hcp Ru (No. 194) by optPBE-vdW → density of states N(E) averaged over approximately EF ± 0.4 eV 0.817 states/eV per atom
TaO2I (No. 63), nanosheet, 2 layers by HSE06+D3 → cleavage energy Ecl 0.18 J m-2
NpCl4 (I41/amd), (110) surface, 11.6 Å film by DFT-PBEsol → γ_surf 0.14 J m-2
Ag9Zn2Ga (No. 123), neutral antisite zinc on the silver sublattice (site 4 of 4), 24-atom cell by r2SCAN+D4 → density of states N(E) averaged over approximately EF ± 0.4 eV 0.272 states/eV per atom
LiMnF4 (No. 14), (010) face, 4.6 Å film by LDA+U → highest spin magnetic moment among all atomic sites 3.745 μB
AgCuAl3 (No. 164), indium substitutional on silver, 1 in 8 by DFT-PBEsol → substitutional energy 1.62 eV
Y6As3TeS2 (No. 12), neutral vacant arsenic site (site 1 of 2), 36-atom cell by HISS → density of states N(E) averaged over approximately EF ± 0.4 eV 0.327 states/eV per atom
BaSr2Ag3O6 (No. 12) by LAK (remark: doubtful: it includes the strain energy of another functional's geometry) → ΔEf -1.71 eV/atom
Nb4WCr3N4 (Amm2), neutral Nb vacancy (site 2 of 3), 24-atom cell, from the pure elements by DFT-HSE06 (remark: doubtful: it includes the strain energy of another functional's geometry) → formation energy 3.88 eV
TiVCrMn (No. 99), (110) face, 6.1 Å film by vdW-DF2 (remark: doubtful: the cells may be in different spin or electronic states, so their differences needn't come from the stated change) → magnetization M 0.55 μ_B/atom
Sc5CN4 (No. 87), (100) face, 10.7 Å film by HISS → density of states N(E) averaged over approximately EF ± 0.2 eV 0.248 states/eV per atom
MnGeS4 (No. 12) by DFT (LDA) (remark: doubtful: it relaxed to a cell whose proportions differ from the given one's by over 8%; without LO-TO splitting) → maximum zone-center phonon frequency (no LO-TO splitting) 367 1/cm
Mo3S2SeTe3 (Cm) by rVV10 (remark: doubtful) → electron effective mass 0.63 m₀
Cu7Zn (No. 225), gallium substitutional on zinc, 1 in 4 by r2SCAN+SOC → substitutional energy -0.13 eV
Au6CuAl2 (Fmmm) by HSEsol → calculated Eg 0.00 eV
PdZnIn4 (No. 123) by DFT-HSE06 → density of states N(E) averaged over approximately EF ± 0.4 eV 0.284 states/eV per atom
Fe2Pd8Ag (C2/m), (100) surface, 19.8 Å film by DFT-r2SCAN → density of states N(E) averaged over approximately EF ± 0.2 eV 0.567 states/eV per atom, degree of spin polarisation around EF -53.69 %
Mg3Sc12Zr (P4/mmm), La substituting for Sc (site 2 of 5), 1 in 24 by DFT-r2SCAN → substitutional energy 0.40 eV
La2Pd3CuAl4 (P-4m2), Ni substituting for Pd (4-fold site), 1 in 12 by DFT-PBEsol → density of states N(E) averaged over approximately EF ± 0.4 eV 0.721 states/eV per atom
ScIr2NiB (No. 123) by MGGAC (remark: doubtful: the average over energy may be far from the value at the Fermi level itself, and can even change the other way) → density of states N(E) averaged over approximately EF ± 0.4 eV 0.272 states/eV per atom
CaMg2PBi (No. 156) by DFT-PBEsol → θD from the mean sound velocity 296.4 K
In4Ga2AlP7 (Cm), neutral In interstitial, 42-atom cell, from the pure elements by DFT-PBEsol (remark: doubtful) → formation energy 3.68 eV
tetragonal CsAgCl2 by DFT-HSE06 → lattice constant a 5.107 Å, c lattice constant 9.989 Å, crystal density 3.973 g cm⁻³, average nearest-neighbour interatomic distance 2.821 Å, separation of the closest pair of atoms 2.536 Å
wurtzite CdTe, neutral hydrogen interstitial, 36-atom cell by DFT-PBEsol → calculated max. energy gap near EF 0.665 eV, calculated occupied-unoccupied gap 0.000 eV [measured: CdTe (wurtzite, P63mc): band gap = 1.53 eV (nanostructure, micro-photoluminescence)]
ordered SnS0.25Se1.75, bismuth substitutional on selenium (site 7 of 7) in a sheet, 1 in 21 by DFT-r2SCAN (remark: doubtful) → substitutional energy 1.84 eV
V2Ru (No. 164), (10-11) face, 10.7 Å film by r2SCAN+D3(BJ) → density of states N(E) averaged over approximately EF ± 0.2 eV 0.857 states/eV per atom
NaLaHf2O6 (Imm2), Sb substituting for Hf, 1 in 8 by DFT-r2SCAN (remark: doubtful: the moment doesn't fit the electron count, so bands are partly filled on this k-mesh) → net magnetic moment of the simulation cell (spin only) 0.778 μB, highest spin magnetic moment among all atomic sites 0.166 μB
Sc6SnSe5 (C2/m) by HSEsol → density of states N(E) averaged over approximately EF ± 0.4 eV 0.442 states/eV per atom
Ti4Ru5Ga (No. 123) by DFT-PBEsol → density of states N(E) averaged over approximately EF ± 0.4 eV 0.318 states/eV per atom
HfZr2N (No. 71), (010) face, 10.9 Å film by DFT-r2SCAN → density of states N(E) averaged over approximately EF ± 0.2 eV 0.672 states/eV per atom
Y2Ni3Cu (P63/mmc) by DFT-PBEsol → volume 15.1 Å^3/atom
dolomite-type SrMgC2O6, silicon substitutional on carbon, 1 in 8 by DFT-HSE06 → calculated max. energy gap near EF 6.481 eV, calculated occupied-unoccupied gap 6.481 eV